When KCdSbCl6 [P312] ((0001) plane strained biaxially by -3%) is calculated with SevenNet-0+D3(BJ) (machine-learned potential), the strain energy is 5.270 meV atom⁻¹ and the mean in-plane stress (negative in compression) is -0.884 GPa. We ran DFT-HSE06 on rock-salt scandium monosulfide and found that its theoretical energy band gap is 0.00 eV. Measurements on ScS (Fm-3m) find a band gap of 0 eV (metallic, no gap). When Ti5WZn2 [I4/mmm] is calculated with DFT-r2SCAN, the ΔHf is -0.11 eV per atom. When Ta4C2PS [P-6m2] (cell parameters taken from V4C2PS) is calculated with r2SCAN+SOC, the theoretical energy band gap is 0.00 eV. When Ca3SnF2 [Cmcm] is calculated with WC (remark: doubtful), the conduction-band effective mass is 0.58 m0. When YAuOSe [P4/nmm] is calculated with DFT-PBEsol, the conduction-band effective mass is 0.13 m0. We ran GFN1-xTB (tight binding) on Cu2CaCl4 [P-42m] (remark: doubtful) and found that its directionally averaged hole effective mass (harmonic mean) is 4.900 m0. We ran HSE12+SOC on Nb2WCN2 [Amm2] and found that its atomic volume is 10.6 Å³/atom. When Ta4ZrNbW2Co4 [Amm2] is calculated with DFT-r2SCAN, the longest center-to-vertex distance in the Nb coordination polyhedron is 3.242 angstrom. We ran rVV10 on HfTe2 [I4/mmm] and found that its N(E) within ~0.2 eV of EF is 1.179 states/eV per atom. We ran DFT-r2SCAN on SrCu3O4 [Cmmm] and found that its cell length a is 5.470 angstrom, its b is 10.92 angstrom, its lattice constant c is 3.559 angstrom, its ρ is 5.350 g/cm^3, its mean nearest-neighbor separation is 2.013 angstrom and its minimum first-shell distance around Sr is 2.639 angstrom. When InGa2 [C2/m] is calculated with DFT-PBEsol, the N(E) within ~0.4 eV of EF is 0.413 states/eV per atom. We ran DFT-PBEsol on Ta3VCo2 [Fmm2] and found that its atomic volume is 14.4 Å³/atom. We ran DFT-PBEsol on ordered W0.5Mo0.5C [Amm2] and found that its ρ(300 K) is 9.3 micro-ohm cm. We ran PET-OMat-S+D3(BJ) (machine-learned potential) on CdZn7S5Se3 [P3m1] and found that its c44 is 23.92 GPa, its Poisson's ratio (Hill) is 0.317, its speed of sound (longitudinal, polycrystalline) is 4.731 km s⁻¹, its polycrystalline transverse sound velocity is 2.448 km s⁻¹ and its Debye temperature (elastic) is 294.4 K. We ran DFT-r2SCAN on GeSb2Se2Te2 [R-3m] and found that its ΔHf is 0.00 eV per atom.